hexagonal Pd<sub>2</sub>Ge | G0W0@r2SCAN | G0W0 electron lifetime at 2 eV: 17.1 fs | inelastic mean free path (IMFP) of 2 eV electrons from G₀W₀: 10.7 nm | inelastic mean free path (IMFP) of 5 eV electrons from G₀W₀: 2.0 nm | G0W0 quasiparticle lifetime of holes 2 eV below the Fermi level: 17.5 fs | hole IMFP at 2 eV (G0W0): 1.7 nm
GeSi<sub>2</sub>S<sub>6</sub> (space group C2/c) | r2SCAN+rVV10 | bulk modulus B: 32 GPa
HfZnAl<sub>2</sub>(132) surface (space group Cmcm) | r2SCAN | surface energy γ: 1.48 J/m²
RbCuHfTe<sub>3</sub> (space group P2<sub>1</sub>/m) | r2SCAN | crystallographic density D<sub>x</sub>: 6.13 g/cm3 | formation energy ΔE<sub>cp</sub> relative to the most competing phases: -12 meV atom⁻¹ | cohesive energy: 3.89 eV atom⁻¹
BiCuP<sub>2</sub>Se<sub>6</sub> (space group R-3) | r2SCAN+rVV10 | mean atomic volume: 25.2 Å³ per atom; vs measured: BiCuP2Se6 (P-31c): volume 24.57 Å³/atom (293 K, diffraction)
NiAs-type PdTe | anisotropic Eliashberg theory in r2SCAN | superconducting transition temperature from anisotropic Eliashberg theory with the r2SCAN functional: 6.0 K; vs measured: superconducting temperature 3.85 K (NiAs type, depends on preparation and exact stoichiometry)
TlBS<sub>2</sub> (space group R-3m) | HSE06 | calculated smallest direct band-gap energy E<sub>g</sub>,dir: 2.64 eV | calculated band gap with SOC: 2.40 eV
ZnGa<sub>4</sub>As<sub>4</sub>S (space group R3m) | DD-r2SCANH with spin-orbit coupling | calculated bandgap energy: 1.40 eV